mercurous sulfate (Hg2SO4) [P2/c], -1.2% biaxial strain in the (001) plane; r²SCAN+D3(BJ); average volume per atom 16.5 Å^3/atom; vs measured: unstrained Hg2SO4 (P2/c): volume = 16.59 Å³/atom (295 K, diffraction)
Sn2Si2CGe3 [Cmm2]; LDA; average volume per atom 20.9 Å^3/atom
WCu3 [Fm-3m], -1.2% biaxial strain in the (001) plane; PBEsol; average volume per atom 12.5 Å^3/atom
Ti10B5CSi4 [Pm]; PET-MAD-S 1.6 (machine-learned potential); average volume per atom 13.2 Å^3/atom
Ca2LaNbO6 [P21/c], -0.5% uniaxial strain along [001]; PET-MAD-S 1.6 (machine-learned potential); average volume per atom 13.9 Å^3/atom
C8H18N2Te4 [C2/m]; rVV10; average volume per atom 14.1 Å^3/atom
TaCu2Al5 [I4/mmm]; HSE06; average volume per atom 14.6 Å^3/atom
RhIn2 [Fddd]; PET-MAD-S 1.6 (machine-learned potential); average volume per atom 19.6 Å^3/atom
Cr2MoSe4Te2 [P3m1], at 1.5 GPa; BEEF-vdW (remark: not the ground state; doubtful); average volume per atom 21.8 Å^3/atom
C6H12N2S4 [P-1], at 1 GPa; rVV10; average volume per atom 10.1 Å^3/atom
C4H8N2O3 [P21], at 3 GPa; r²SCAN+D4; average volume per atom 7.1 Å^3/atom; vs measured: C4H8N2O3 (P21) at ambient pressure: volume = 8.03 Å³/atom (90 K, diffraction)
Ag5Al2 [I4/mmm], at 7.5 GPa; r²SCAN+SOC; average volume per atom 15.6 Å^3/atom
TiMoTaC3 [P3m1], at 4 GPa; PBEsol; average volume per atom 10.2 Å^3/atom
Nb4Ir3Rh [Pmmm]; PET-OMat-S (machine-learned potential); average volume per atom 16.2 Å^3/atom
Cs4Li3AgTi2Te8 [C2]; r²SCAN; average volume per atom 37.1 Å^3/atom
R-niobium pentoxide [C2/m], -1.5% biaxial strain in the (100) plane; r²SCAN+rVV10; average volume per atom 13.7 Å^3/atom; vs measured: unstrained Nb2O5 (C2/m): volume = 14.64 Å³/atom (diffraction)
Sr2BiTaO6 [Fm-3m]; MS0; average volume per atom 15.5 Å^3/atom
Zr3Ta3In2 [I4mm]; HSE06; average volume per atom 20.6 Å^3/atom
PtCo2CuRuAl5 [Cm], -1.5% uniaxial strain along [010]; r²SCAN; average volume per atom 13.8 Å^3/atom
HfSnPtS6 [P312]; r²SCAN+rVV10; average volume per atom 22.1 Å^3/atom
Ge3P4 [P-43m]; B3LYP; average volume per atom 21.5 Å^3/atom
CS2 [Pa-3], +1.6% biaxial strain in the (001) plane; r²SCAN+D3(BJ); average volume per atom 26.7 Å^3/atom
YAuCu4 [F-43m]; MACE-MPA-0 (machine-learned potential); average volume per atom 15.3 Å^3/atom
ScPtAg2 [P4/mmm]; HSE06; average volume per atom 17.6 Å^3/atom